{"formula": "MgCu3Au4", "sg": "I4/mmm", "case": "(112) surface plane", "xc": "r2SCAN meta-GGA", "work function [eV]": 4.58}
{"formula": "Nb7Zn6", "sg": "R-3m", "case": "(11-26) surface", "xc": "r2SCAN meta-GGA", "work function [eV]": 4.14}
{"formula": "Y2Cu2Zn", "sg": "Immm", "case": "(011) surface", "xc": "r2SCAN meta-GGA", "γ_surf [J m-2]": 1.16}
{"formula": "CsSbSe2", "sg": "P-1", "xc": "DD-RSH-CAM with spin-orbit coupling", "calculated DD-RSH-CAM Eg(min. direct) − Eg(fundamental) [eV]": 0.04}
{"formula": "Ti15TcS32", "sg": "Cm", "xc": "r²SCANh", "formation energy per atom [eV/atom]": -1.46}
{"formula": "CdAlSbTe", "sg": "Pmn2_1", "xc": "HSE06+D3", "total magnetic moment per atom [μB per atom]": 0.00}
{"formula": "MgSc2Se4 spinel", "xc": "HSE06 hybrid DFT", "calculated Eg^dir [eV]": 2.03, "calculated E_gap with SO coupling [eV]": 1.88, "measured": "band gap 2.3 eV (powder, optical absorption), optical gap 2.3 eV (a weak edge, below a stronger one near 2.8 eV, at 295 K, from a Tauc plot of absorption, on a powder)"}
{"formula": "Ba6Ag5", "sg": "Immm", "xc": "r2SCAN meta-GGA", "bulk modulus K [GPa]": 22}
{"formula": "Hf5NiAl3", "sg": "P6_3/mcm", "xc": "r2SCAN meta-GGA", "elongation of the equilibrium crystal shape": 1, "flatness of the crystal's equilibrium form": 1.06, "⟨γ⟩_Wulff [J m-2]": 1.83, "energy of formation for a particle 5 nanometres in size [eV/atom]": -0.061, "sphericity of the Wulff shape": 0.97}
{"formula": "CsCl-type CaPd", "case": "(110) surface plane", "xc": "r²SCAN+rVV10", "work function [eV]": 3.18}
{"formula": "Ba2NiUO6", "sg": "Fm-3m", "xc": "r2SCAN meta-GGA", "elastic shear modulus [GPa]": 59, "elastic modulus [GPa]": 152}
{"formula": "Ca4TiN4", "sg": "P-1", "case": "(10-1) surface plane", "xc": "r2SCAN meta-GGA", "γ_surf [J m-2]": 1.14}
{"formula": "Na2WO4", "sg": "Fd-3m", "xc": "r2SCAN meta-GGA", "depth of the in-gap state of the self-trapped hole [eV]": 1.45, "self-trapping energy for holes [eV]": 0.574}
{"formula": "SnS", "sg": "Pnma", "xc": "HSE06+D3", "formation energy per atom [eV/atom]": -0.54, "measured": "formation enthalpy -100 kJ/mol (298 K)"}
{"formula": "Y8Sc7SbO24", "sg": "P1", "case": "non-spin-polarized", "xc": "r²SCAN0", "theoretical density [g/cc]": 5.13}
{"formula": "ZrCO4", "sg": "I4_1/amd", "case": "non-spin-polarized", "xc": "r2SCAN meta-GGA", "formation energy per atom [eV/atom]": -2.44}